Simulation summary

r2SCAN gives Ga2TeSe2 (I41md) an incompressibility of 26 GPa.
r2SCAN predicts that Mn3Co4Al (I4/mmm) has an incompressibility of 202 GPa.
r2SCAN gives cubic perovskite barium lithium fluoride an incompressibility of 80 GPa. In experiments on it, the bulk modulus is 75.9 GPa (powder, equation of state from high-pressure diffraction).
r2SCAN+U gives LiNi2O4 (Imma) an incompressibility of 148 GPa.
r2SCAN predicts that BaZrN2 (P4/nmm) has an incompressibility of 108 GPa.
r2SCAN predicts that Pr3Ta2N6 (I4/mmm) has an incompressibility of 178 GPa.
r2SCAN predicts that BaZn2O3 (Cmc21) has an incompressibility of 102 GPa.
r2SCAN gives MgAl2 (I4_1/amd) an incompressibility of 69 GPa.